- sodium hydroxide (R3m, no. 160): DFT-PBEsol lattice constant a 3.747 Å, lattice constant c 7.393 Å, density 2.216 g/cm³, mean distance to the nearest neighbour 1.391 Å, shortest distance from Na to its first shell of neighbours 2.227 Å, longest distance from Na to its first shell of neighbours 2.369 Å; vs expt.: NaOH (Cmcm): density = 2.03 g/cm³
- HfZrN2 (C2/m): DFT-PBEsol density of states within about 0.2 eV of the Fermi level 0.315 states/eV per atom
- NaCl-type tin antimonide, -1% uniaxial strain along [001]: DFT (r2SCAN) (remark: without LO-TO splitting) top optical phonon 91 cm-1
- B1 beryllium telluride: DFT-PBEsol density of states within about 0.2 eV of the Fermi level 0.312 states/eV per atom, mean Fermi velocity 6.950 10⁵ m/s, energy relative to the wurtzite structure 443.7 meV/atom
- Co3NiGeSi3 (Pm, no. 6): SevenNet-l3i5 (machine-learned potential) (remark: doubtful: it relaxed to a cell whose proportions differ from the given one's by over 8%) lowest optical phonon at the zone centre (negative if imaginary) 131.5 cm⁻¹
- marcasite iron disulfide (Pnnm, no. 58): DFT-PBEsol mean electron mass 1.43 m_e
- TaSbO5 (P2/m, no. 10): PBEsol+U volume 13 Å³/atom
- Li2SeO4 (Cmcm): HSE06@PBE calculated band gap 5.6 eV
- Sr2TiSnO6 (P4/m, no. 83): PW91 (remark: doubtful: it includes the strain energy of another functional's geometry) energy of formation -2.8 eV/atom
- iron diselenide (P63/mmc, no. 194): revTPSS density of states within about 0.2 eV of the Fermi level 0.483 states/eV per atom, spin polarisation near the Fermi level 23.59 %, largest spin moment on one atom 2.001 μB
- Ge2SnTiO6 (Fm-3m, no. 225), at 3 GPa: PBEsol+SOC volume 12 Å³/atom
- LiAuTaCl6 (R3, no. 146): rev-vdW-DF2 density of states within about 0.2 eV of the Fermi level 0.627 states/eV per atom
- O3-NaScO2 (R-3m), +1.5% biaxial strain in the (0001) plane: rSCAN volume 12 Å³/atom; vs expt.: unstrained NaScO2 (R-3m): volume = 11.77 Å³/atom (diffraction)
- Li4Mg2SiSn (Cmm2, no. 35): MACE-MPA-0 (machine-learned potential) (remark: without LO-TO splitting) top optical phonon 397 cm-1
- B4N3P (P-6m2): rev-vdW-DF2 (remark: doubtful: the gap is so narrow that the bands may be inverted) hole mass (harmonic mean over directions) 0.048 m_e
- GaAl5N6 (Pm, no. 6): DFT-PBEsol volume 11 Å³/atom